DFT results

compound	symmetry	system	functional	remark	V/N [Å3/atom]	lab value
fcc Ar	Fm-3m	-	rVV10	doubtful: two programs disagree under rVV10	34.6	-
stannite-type Cu2CdSnTe4	-	+3% axial strain in the [110] direction	DFT-PBEsol	-	29.6	-
monoclinic ScOF	-	ε_biax = +2% in the (001) plane	PET-OMat-S+D3(BJ) (machine-learned potential)	-	11.9	unstrained ScOF (P21/c): volume = 11.46 Å³/atom (diffraction)
orthorhombic SrZrO3	Pnma	-1.2% axial strain in the [100] direction	rigid-ion Morse (force field)	-	14.0	unstrained SrZrO3 (Pnma): volume = 13.79 Å³/atom (diffraction)
tetragonal LaCoPdSb2	P4/nmm	-	DFT-PBEsol	-	20.4	-
monoclinic C22F14	P21/c	ε_biax = -3% in the (010) plane	rVV10	-	10.7	unstrained C22F14 (P21/c): volume = 11.07 Å³/atom (173 K, diffraction)
Hf5Cd4Al	P4/mmm	+0.5% biaxial strain in the (001) plane	HISS	-	20.6	-
Ba2AgAuIn	Imm2	-1.2% uniaxial strain along [010]	PET-MAD-S 1.6 (machine-learned potential)	-	31.0	-
In3Al2P5	R3m	-2% biaxial strain in the (11-20) plane	GFN1-xTB (tight binding)	-	23.9	-
rhombohedral NiAg2Mn2O6	R-3	-	PET-OMat-S (machine-learned potential)	not the ground state	11.9	-
orthorhombic SrIn	Cmcm	-	DFT (r2SCAN)	-	35.2	-
CoIr3Ge2	P-6m2	-	PET-OMAD-S (machine-learned potential)	-	13.5	-
Cd4Sb2Se	I4/mmm	-	PET-OMAD-S (machine-learned potential)	-	28.7	-
trigonal Rb2NaCoH6	P-3m1	-	DFT (r2SCAN)	-	16.5	-
hexagonal La3CuSnSe7	P63	-	DFT-PBEsol	-	25.4	-
hedenbergite (CaFeSi2O6)	-	ferromagnetically ordered	DFT (r2SCAN)	doubtful: the run may have ended in a false, metastable or unconverged electronic or spin state	11.1	CaFeSi2O6 (C2/c): volume = 11.23 Å³/atom (100 K, diffraction)
trigonal CuAuNiSn2	P3m1	-	hybrid DFT (HSE06)	-	17.6	-
27H-SiC	P3m1	-0.5% biaxial strain in the (0001) plane	DFT-PBEsol	-	10.2	unstrained SiC (R3m): volume = 10.35 Å³/atom (diffraction)
orthorhombic Ta5Nb4	Fmmm	-1.5% axial strain in the [010] direction	hybrid DFT (HSE06)	-	17.9	-
triclinic K4AuI2Cl	P-1	-	DFT (r2SCAN)	-	39.6	-
trigonal Bi2CN2O2	P-3m1	-	SCAN	-	15.5	-
C18H4Cl4N4S4	P-1	-	rVV10	doubtful: the cell isn't fully relaxed	13.4	volume = 13.47 Å³/atom (93 K, diffraction)
La4N2O3	C2/m	+2.4% biaxial strain in the (001) plane	DFT (r2SCAN)	-	19.8	-
hexagonal perovskite BaNiO3	-	ε_biax = -1% in the (11-20) plane	DFT-PBEsol	-	12.7	unstrained BaNiO3 (P63/mmc): volume = 13.20 Å³/atom (diffraction)
monoclinic C6H12N2Te4Sn	C2/c	-	r2SCAN+rVV10	-	14.9	-
V6MoFe	Cmmm	-	SCAN+rVV10	-	12.8	-
monoclinic SrCd2Cl6	C2/m	-	hybrid DFT (HSE06)	-	29.3	-
rhombohedral Zn2RhAl3	R-3m	under 10 GPa	hybrid DFT (HSE06)	-	14.4	-
triclinic C10H12As2O8S2	P-1	-	SevenNet-0+D3(BJ) (machine-learned potential)	-	10.6	-
Gd6CoTe2	P-62m	-3% uniaxial strain along [0001]	DFT-PBEsol	-	25.4	-
cubic NbCo2Sn	Fm-3m	-	MACE-MPA-0 (machine-learned potential)	-	14.5	volume = 14.56 Å³/atom (diffraction)
Ca2AuCu4As3	P-4m2	-1.2% biaxial strain in the (001) plane	PET-OMAD-S (machine-learned potential)	-	17.0	-